Computed values

Compound  Space group  Case  Theory  Result  observed
Y4InTe2S  I4/mmm  -  DFT-HSE06  near-Fermi-level density of states (DOS, window half-width ≈ 0.2 eV) 0.196 states/eV per atom  -
Co3CuPt  R3m  external pressure of 2.5 GPa  DFT-r2SCAN  magnetic moment 1.14 μB per atom  -
C14H12CoN2O10  P-1  at 2 GPa  DFT-HSE06  max. atomic spin moment ms 2.701 μ_B  -
wurtzite ZnSe  P63mc  -0.75% uniaxial strain along [1-100]  MGGAC  average electron effective mass 0.17 m_0  unstrained ZnSe (F-43m): electron mass = 0.13 m_e
BMn2  I4/mcm  external pressure of 6 GPa  DFT-r2SCAN  unit-cell parameter a 4.995 Å; unit cell dimension c 4.047 Å; crystal density 7.939 g/cm^3; mean nearest-neighbour distance 2.098 Å; minimum distance from B to its nearest neighbors 2.023 Å; largest B–ligand distance in the first coordination shell 2.135 Å  BMn2 (CuAl2 type (C16), I4/mcm) at ambient pressure: a = 5.15, c = 4.21 Å; BMn2 (tetragonal, I4/mcm) at ambient pressure: density = 7.2 g/cm³ (298 K)
Cd2HgZnS4  Pm  +3% biaxial strain in the (001) plane, other dimensions held  GLLB-SC  average electron effective mass 0.14 m_0  -
Ruddlesden-Popper Ba2O4Zr  I4/mmm  shear strain of +4.5% between the [001] and [100] directions  HSE06+BSE  n(589 nm) with excitonic effects 2.169  -
Au2In4Sn  I4mm  -  PET-OMAD-S (machine-learned potential)  formation enthalpy -0.08 eV per atom  -
baddeleyite-type HfO2  -  -  DFT-PBEsol  average electron effective mass 1.26 m_0  -
Zr3VIn2C2  P3m1  -  DFT-PBEsol  near-Fermi-level density of states (DOS, window half-width ≈ 0.2 eV) 0.391 states/eV per atom; Hill shear modulus 90.03 GPa; Hill Young's modulus EH 220.3 GPa; elastic stiffness coefficient c11 262.4 GPa; elastic stiffness coefficient c12 70.76 GPa; elastic stiffness coefficient c13 71.86 GPa  -
Al5Pt2Ta  I4/mmm  cell parameters taken from TaNi2Al5  AM05  near-Fermi-level density of states (DOS, window half-width ≈ 0.2 eV) 0.388 states/eV per atom  -
Ag2Cu4In3PdSn2  Pm  ε_[001] = +3%, uniaxial  PET-MAD-S 1.6 (machine-learned potential)  atomic volume 19.6 Å³ per atom  -